GGA-PBEsol gives Ge2 Hf1 Ni1 Si2 (C2, #5) (at 5 GPa) an atomic volume of 14.6 A^3/atom.
BLYP+D3 predicts that Cd2 Mg2 O7 Zn3 (R3m, #160) has an atomic volume of 13.8 A^3/atom.
PET-OMAD-S (machine-learned potential) predicts that Fe3 Ni1 P4 (Pm, #6) ([100] axis strained uniaxially by +1.5%) has an atomic volume of 11.2 A^3/atom.
r²SCAN+rVV10 gives rock-salt ScN (Fm-3m) an atomic volume of 11.4 A^3/atom. When it is measured, the volume is 11.46 Å³/atom (diffraction).
PBE+D3(BJ) predicts that NiVS4 (P-6m2) has an atomic volume of 16.2 A^3/atom.
GGA-PBEsol gives SrCaRu2O6 (Imm2) (+2% uniaxial strain along [100]) an atomic volume of 11.7 A^3/atom.
GGA-PBEsol predicts that Sn4Pb2Se3Te3 (P2/m) (at 4 GPa) has an atomic volume of 27.6 A^3/atom.
GGA-PBE gives w-BN ([1-100] axis strained uniaxially by +1%) an atomic volume of 6.0 A^3/atom. Measurements on unstrained BN (F-43m) find a volume of 5.91 Å³/atom (diffraction).
GGA-PBE predicts that Au1 Co1 V1 Y1 (Amm2, #38) (at 10 GPa) has an atomic volume of 17.3 A^3/atom.
PET-OMAD-S (machine-learned potential) predicts that CaCo2O4 (Fd-3m) has an atomic volume of 10.5 A^3/atom.
revTPSS predicts that SrAl2ZrO6 (P4/mmm) has an atomic volume of 10.1 A^3/atom.
GGA-PBEsol predicts that Co1 Ge1 Ru1 Si1 (P4mm, #99) (ε_biax = -1% in the (110) plane) has an atomic volume of 12.6 A^3/atom.